Task: estimate the PBE result for TiWN₂ (R3̄m) (remark: without LO-TO splitting).
Answer: ω_max(Γ) 559 cm-1

Q: What does PET-OMAD-S (machine-learned potential) give for NbTa3 (P2/m) (remark: without LO-TO splitting)?
A: The ω_max(Γ) is 180 cm-1.

Q: What does PBEsol give for ordered Ga₀.₅Al₀.₅N (P3m1) (+1% uniaxial strain along [1-100]) (remark: without LO-TO splitting)?
A: The ω_max(Γ) is 697 cm-1.

Task: estimate the LDA result for InGaPAs (R3m) (+1.2% biaxial strain in the (0001) plane) (remark: without LO-TO splitting).
Answer: ω_max(Γ) 319 cm-1

Q: What does CHGNet 0.3.0 (machine-learned potential) give for α-Pt₂Si (+1.5% uniaxial strain along [001]) (remark: without LO-TO splitting)?
A: The ω_max(Γ) is 224 cm-1.

Task: estimate the EAM (force field) result for B2 CoAl (Pm-3m) (+3% uniaxial strain along [111]) (remark: without LO-TO splitting).
Answer: ω_max(Γ) 379 cm-1

Task: estimate the PBE+D3(BJ) result for TiS₂ (P3̄m1) (remark: without LO-TO splitting).
Answer: ω_max(Γ) 384 cm-1

Q: What does PET-MAD-S 1.6 (machine-learned potential) give for rock-salt ScN (Fm3̄m) (+0.8% biaxial strain in the (001) plane) (remark: without LO-TO splitting)?
A: The ω_max(Γ) is 378 cm-1.
Experimentally, ScN (Fm-3m) has a highest zone-centre phonon of 340.7 cm⁻¹ (film, spectroscopic ellipsometry).